Crystal; Symmetry; System; measured; Method; Remark; Result
tetragonal Cd₂SSe; I4̄2d; -; -; PET-MAD-S 1.6 (machine-learned potential); -; total-energy difference E − E_P4̄m2 -3.12 meV atom⁻¹
tetragonal lanthanum palladium germanide (LaPdGe); I4₁md; -; -; optB86b-vdW; doubtful: it includes the strain energy of another functional's geometry; ΔHf -1.0 eV atom⁻¹
ZrSc; Pmma; 1 + 1 superlattice; -; HSE06; -; near-Fermi-level density of states (DOS, window half-width ≈ 0.4 eV) 0.957 states/eV per atom
hexagonal Ru-Co compound Ru₂Co; P6₃/mmc; at the lattice parameters of Fe₂Co; -; PBEsol+DMFT; -; "highest long-lived on-site d-electron moment in the paramagnetic (PM) phase 0.330 μB; largest unscreened (instantaneous) d-shell local moment 1.541 μB; quasiparticle mass enhancement factor m*/mb 1.370"
L10 NiMn; P4/mmm; -; -; SOGGA11; -; magnetization M 2.2 μB per atom
rhombohedral Sr₂AsBr; R3̄m; -; -; PET-OMAD-S (machine-learned potential); -; bulk modulus B 28 GPa
tetragonal Ti₄Y₄Si₃Ge; I4mm; -; -; LDA; doubtful: it includes the strain energy of another functional's geometry; ΔHf -0.7 eV atom⁻¹
K2Li4BiAs; Pmm2; -; -; MACE-MPA-0+D3(BJ) (machine-learned potential); -; bulk modulus B 23 GPa
SiP; C2/m; -; -; r2SCAN+D3(BJ); -; lowest q = 0 optical phonon frequency ν_opt (minus sign if imaginary) 98.55 cm-1
Cs2K3NaH4F2; C2; +1.5% biaxial strain in the (001) plane, other dimensions held; -; PBEsol; -; "elastic strain energy 1.271 meV atom⁻¹; average in-plane normal stress (+ tensile, − compressive) 0.577 GPa"
IrPdSi2; Pmn21; -; -; PBEsol; -; ΔHf -0.7 eV atom⁻¹
monoclinic In₄N₃P; Cm; -; -; LDA; -; volume 17 Å^3/atom
Si2CGe; Fmm2; -0.8% uniaxial strain along [001]; -; PBEsol; -; lowest q = 0 optical phonon frequency ν_opt (minus sign if imaginary) 148.3 cm-1
rhombohedral CdPb₄STe₄; R3̄m; -0.8% (0001) biaxial strain; -; HSE06; -; computed band gap Eg 0.8 eV
Ca2Au2CoNiP4; C222; -; -; PET-OMat-S (machine-learned potential); -; bulk modulus B 100 GPa
tetragonal Mo-Cu-Al compound MoCuAl₄; I4/mmm; -; -; PBEsol; -; "near-Fermi-level density of states (DOS, window half-width ≈ 0.2 eV) 0.161 states/eV per atom; isotropic shear modulus μ (Hill approximation) 71.77 GPa; polycrystalline Young's modulus (Hill) 177.2 GPa; elastic stiffness c11 156.5 GPa; elastic stiffness c12 91.92 GPa; elastic stiffness c13 58.99 GPa"
tetragonal Cd₂La₄SrBaO₁₀; I422; -; -; r2SCAN; without LO-TO splitting; highest-frequency Γ mode without LO–TO splitting 631 cm-1
tetragonal strontium titanium carbide (SrTi₂C₂); I4/mmm; -; -; HSE06; without LO-TO splitting; highest-frequency Γ mode without LO–TO splitting 574 cm-1
ScInY2N4; C2/m; -; -; r2SCAN; -; "density 6.135 g/cm3; mean nearest-neighbor separation 2.335 Å; a 11.00 Å; unit-cell parameter b 3.365 Å; c 5.840 Å; β (conventional cell) 99.79 degrees"
monoclinic Pb₂Zn₄Se₄TeS; Cm; -; -; HSE06; -; volume 28 Å^3/atom
tetragonal Hf-V-Al compound HfV₂Al₄; I4/mmm; at the lattice parameters of HfV₂Ga₄; -; r2SCAN; -; near-Fermi-level density of states (DOS, window half-width ≈ 0.2 eV) 0.421 states/eV per atom
tetragonal ZnCdSSe; P4̄m2; -; Cd0.5Zn0.5S0.5Se0.5 (wurtzite, P63mc): band gap = 2.43 eV (film, 300 K, optical transmission); evGW0@r2SCAN; -; computed band gap Eg 2.3 eV
orthorhombic gallium aluminum nitride (GaAl₂N₃); Cmc2₁; -; -; r2SCAN; -; "density 4.274 g/cm3; mean nearest-neighbor separation 1.896 Å; a 9.393 Å; unit-cell parameter b 5.420 Å; c 5.058 Å; average Ga-site bond length (4 nearest neighbors) 1.957 Å"
ScSbNi2O6; R3; -1% biaxial strain in the (11-20) plane; -; HSE06; not the ground state; strain perpendicular to the (112̄0) plane 0.844 %
Zr3ScCd4; I4mm; -; -; rVV10; -; ΔHf -0.1 eV atom⁻¹
tetragonal cerium cobalt phosphide (CeCo₂P₂); I4/mmm; -; -; r2SCAN; doubtful; magnetization M 0.3 μB per atom
chalcopyrite-type SnZnSb₂; -; -; -; r2SCAN+SOC; -; volume 32 Å^3/atom
beta-SrCN₂; R3̄m; at p = 8 GPa; -; PBEsol; -; lowest q = 0 optical phonon frequency ν_opt (minus sign if imaginary) 254.7 cm-1
tetragonal cesium aluminum fluoride (CsAlF₄); P4/mmm; at the lattice parameters of RbAlF₄; -; PET-MAD-S 1.6 (machine-learned potential); without LO-TO splitting; highest-frequency Γ mode without LO–TO splitting 720 cm-1
monoclinic AlGaZnS₂O₂; C2; +2% (001) biaxial strain; -; HSE06; -; computed band gap Eg 2.5 eV
rhombohedral magnesium mercury telluride (Mg₂Hg₅Te₇); R3m; -; -; PBEsol; -; bulk modulus B 40 GPa
trigonal TiHf₂GeC₄; P3m1; -; -; r2SCAN; -; "density 7.646 g/cm3; mean nearest-neighbor separation 2.061 Å; a 3.456 Å; c 11.03 Å; average Ge-site bond length (4 nearest neighbors) 2.078 Å"